Computed values

AlLuO₈Ta₂ in Imm2 / r2SCAN+D3(BJ) / E_f -3.28 eV atom⁻¹
GaHf₄InNb₄ in Cmmm / mBEEF / mean density of states in a window of roughly ±0.2 eV centred on EF 0.906 states/eV per atom
CuMo in P4/mmm / DFT (PBEsol) / average volume per atom 13.4 A^3/atom
AsPdRu in P4/nmm / PET-MAD-S 1.6 (machine-learned potential) / frequency of the lowest Γ-point optical mode (negative values denote imaginary frequencies) 41.93 cm-1
MoO₃ (molybdenum(VI) oxide) in P6₃, +2.4% biaxial strain in the (10-10) plane, other dimensions held / r2SCAN meta-GGA / frequency of the lowest Γ-point optical mode (negative values denote imaginary frequencies) 138.3 cm-1 / mean high-frequency relative permittivity 5.287 / orientationally averaged refractive index in the long-wavelength limit 2.299 [measured: unstrained MoO3 (Pnma): electronic permittivity = 5.31, refractive index = 2.3]
C₂PSiZr₄ in P6̄m2 / MS-PBEl / average volume per atom 16.0 A^3/atom
hexagonal delafossite CuO₂Sc, -2% uniaxial strain along [0001] / PET-OMat-S+D3(BJ) (machine-learned potential) / average volume per atom 12.7 A^3/atom [measured: unstrained CuO2Sc (P63/mmc): volume = 12.77 Å³/atom (100 K, diffraction)]
RhNbO4 in Cmmm / HSE06 hybrid DFT (remark: doubtful) / calculated energy gap 0.92 eV
CoGe₂Hf in P4/nmm / DFT (PBEsol) / mean density of states in a window of roughly ±0.2 eV centred on EF 0.524 states/eV per atom
AlAsIn₂P₂ in Cm / r2SCAN meta-GGA / hole effective mass (harmonic mean over directions) 0.215 mₑ / ω_max(Γ) of the simulation cell 405.2 cm-1
PdAuSn2 in P-3m1 / r2SCAN meta-GGA / electrical resistivity at 300 K 12.4 μΩ·cm
MnNb₅ in Cmmm / HSE06 hybrid DFT / bulk modulus 189 GPa
HfZr2S3Se3 in P3m1 / rVV10 / hole effective mass (harmonic mean over directions) 0.357 mₑ / Hill shear modulus 23.48 GPa / VRH-averaged elastic modulus E 58.26 GPa / elastic stiffness constant C11 120.4 GPa / elastic stiffness constant C12 26.37 GPa
AlMgNiPt in F4̄3m / r2SCAN meta-GGA / average volume per atom 13.7 A^3/atom
CdSTe₄Zn₄ in I4̄ / PET-MAD-S 1.6 (machine-learned potential) / average volume per atom 27.6 A^3/atom
AlInN₄Sc₂ in R3̄m / DFT (PBEsol) / θD from elastic constants 708.0 K